CaLa2TiO6 [C2/m] by HSE06 hybrid DFT -> calculated direct gap Eg,dir 4.974 eV
CdGe2SeTe2 [P3m1] by r2SCAN50 (remark: doubtful: the k-mesh, or the interpolation on it, may be too coarse) -> calculated direct gap Eg,dir 2.799 eV
zinc-blende GaN [F-43m] by HSE06 hybrid DFT -> calculated direct gap Eg,dir 3.004 eV [experimental value: band gap = 3.3 eV (zincblende, 0 K, direct)]
Sr3As2 [P-3m1] by HSE06 hybrid DFT -> calculated direct gap Eg,dir 1.420 eV
HfO2 [P4_2/nmc], at 2.5 gigapascals by DFT-LDA -> calculated direct gap Eg,dir 4.682 eV [experimental value: HfO2 (phase not stated) at ambient pressure: smallest direct gap = 5.9 eV]
CsMgSbBr6 [P312], at 1.5 gigapascals by HISS -> calculated direct gap Eg,dir 3.996 eV
BiGaO3 [R3c] by GW (G₀W₀@r2SCAN) -> calculated direct gap Eg,dir 4.403 eV
CdZn3Se3Te [Cm], uniaxial [001] strain of +3%, laterally clamped by HSE06 hybrid DFT -> calculated direct gap Eg,dir 1.159 eV, strain energy per atom 5.743 meV atom⁻¹, tension-positive uniaxial stress 2.312 GPa
ordered Mg0.5Zn0.5O [Pmn2_1], under biaxial strain of -0.8% in the (001) plane by DFT (PBEsol) -> calculated direct gap Eg,dir 1.718 eV [experimental value: Mg0.5Zn0.5O (alloy, P63mc): band gap = 4.5 eV (film)]
NaIn3P2Te2 [P-4m2] by DD-r2SCANH -> calculated direct gap Eg,dir 1.534 eV
Ga2GeTe [I-42d] by HSE06 hybrid DFT -> calculated direct gap Eg,dir 1.033 eV
Mg3BeN2O [P4/mmm] by HSE06 hybrid DFT -> calculated direct gap Eg,dir 2.568 eV
ordered Sn0.1Ge0.3Si0.6 [Imm2], ε_biax = +3% in the (100) plane, all other strains zero by r2SCAN+rVV10 (remark: doubtful: the gap is so narrow that the bands may be crossed or inverted) -> calculated direct gap Eg,dir 0.140 eV
BeZn3Se3Te [P3m1] by DD-RSH-CAM -> calculated direct gap Eg,dir 2.166 eV
YSc2InN4 [I4/mmm], +2% uniaxial strain along [110], other dimensions held by HSE06 hybrid DFT -> calculated direct gap Eg,dir 1.721 eV
BeZn2CdS4 [P-42m] by r2SCAN meta-GGA -> calculated direct gap Eg,dir 2.724 eV